Within DFT-r2SCAN, Co3Ag4Cu (P2/m) is found to have a net spin moment of 0.72 Bohr magnetons per atom.

Mn4Rh4Ir3RuSi4 (P-43m) was studied in SCAN+rVV10, where its net spin moment equals 1.19 Bohr magnetons per atom.

Within DFT-PBEsol, Tm2O2Se (P-3m1) (same cell size and shape as Tm2O2S) is found to have a net spin moment of 0.78 Bohr magnetons per atom.

Within mBEEF, HfZr3Co4Pt4In4 (P-43m) (spins parallel) is found to have a net spin moment of 0.48 Bohr magnetons per atom.

Within DFT-HSE06, V3GaC (Pm-3m) (same cell size and shape as Ti3GaC) is found to have a net spin moment of 1.09 Bohr magnetons per atom.

CoNi2 (C2/m) (-3% uniaxial strain parallel to [010]) was studied in DFT-PBEsol, where its net spin moment equals 0.96 Bohr magnetons per atom.

L12 VPd3 (+3% uniaxial strain parallel to [001]) was studied in r2SCAN+SOC (remark: doubtful: the cells may be in different spin or electronic states, so their differences needn't come from the stated change), where its net spin moment equals 0.35 Bohr magnetons per atom.

Ru2CoPt4Al (P4/mmm) was studied in DFT-HSE06 (remark: not the ground state), where its net spin moment equals 0.67 Bohr magnetons per atom.

PuSi2 (Cmmm) was studied in PBEsol+SOC, where its net spin moment equals 0.00 Bohr magnetons per atom.

MgNi2Cl6 (C2/m) was studied in DFT-HSE06, where its net spin moment equals 0.44 Bohr magnetons per atom.

Ce2GeCl2 (P-3m1) was studied in HSE06+D3(BJ), where its net spin moment equals 0.40 Bohr magnetons per atom.

Fe2Pt3Ni2 (C2/m) was studied in optPBE-vdW, where its net spin moment equals 1.12 Bohr magnetons per atom.

Within mBEEF, gamma-MnS (P6_3mc) (at 0.5 gigapascals) (remark: not the ground state) is found to have a net spin moment of 2.50 Bohr magnetons per atom.

Within DFT-r2SCAN, Hf2Ir2Co2GaAl (P-4m2) (-2.4% biaxial strain in the (001) plane) (remark: doubtful) is found to have a net spin moment of 0.25 Bohr magnetons per atom.

Within DFT (LDA), U2RhC2 (I4/mmm) is found to have a net spin moment of 0.25 Bohr magnetons per atom.

Within DFT-r2SCAN, Fe3As2O8 (P-1) ((001) in-plane biaxial strain of +1%) is found to have a net spin moment of 0.92 Bohr magnetons per atom.

Within DFT-PBEsol, ErNiO2 (R-3m) (remark: not the ground state; doubtful: the run may have ended in a false, metastable or unconverged electronic or spin state) is found to have a net spin moment of 0.51 Bohr magnetons per atom.

Within WC, TiIrCoCu (F-43m) is found to have a net spin moment of 0.15 Bohr magnetons per atom.

RbV2S2O (P4/mmm) was studied in DFT (LDA), where its net spin moment equals 0.00 Bohr magnetons per atom.

pyrochlore Gd2Sn2O7 (under +5.4% shear between [110] and [001]) was studied in DFT-PBEsol, where its net spin moment equals 1.27 Bohr magnetons per atom.

IrNi5 (P-62m) (at 8 gigapascals) was studied in v2-sregTM, where its net spin moment equals 0.68 Bohr magnetons per atom.

Within DFT (LDA), Fe3AlGe2 (P6/mmm) is found to have a net spin moment of 0.69 Bohr magnetons per atom.

ZrCo2Al (Pm-3m) was studied in DFT-r2SCAN, where its net spin moment equals 0.31 Bohr magnetons per atom. Experiment gives ZrCo2Al (L2_1, Fm-3m) a saturation moment per atom of 0.152 μB.

Er2NO (R-3m) was studied in DFT-PBEsol (remark: not the ground state; doubtful: a reported test of magnetic order or of stability may not show what is said of it), where its net spin moment equals 1.28 Bohr magnetons per atom.

Within mBEEF, CrRh3 (Pm-3m) ((001) in-plane biaxial strain of +2%) is found to have a net spin moment of 0.47 Bohr magnetons per atom.

Fe3Co2Ni (C2/m) (at 9 gigapascals) was studied in DFT-HSE06, where its net spin moment equals 2.18 Bohr magnetons per atom.

CrPd2Ag (P4/mmm) (at 16 GPa) was studied in AM05, where its net spin moment equals 0.82 Bohr magnetons per atom.

Within DFT-r2SCAN, CrPtNi6 (P4/mmm) is found to have a net spin moment of 0.34 Bohr magnetons per atom.

Within DFT-PBEsol, TiNbCo4 (F-43m) is found to have a net spin moment of 0.16 Bohr magnetons per atom.

MnCoGe (P6_3/mmc) was studied in DFT-HSE06, where its net spin moment equals 1.56 Bohr magnetons per atom. Experiment gives it a saturation moment per atom of 0.9267 μB (hexagonal Ni2In-type, literature measurement).

Within PBEsol+SOC, Zr2IrCo (P4/mmm) is found to have a net spin moment of 0.30 Bohr magnetons per atom.

perovskite-type SmRh3B was studied in PBEsol+SOC, where its net spin moment equals 0.95 Bohr magnetons per atom.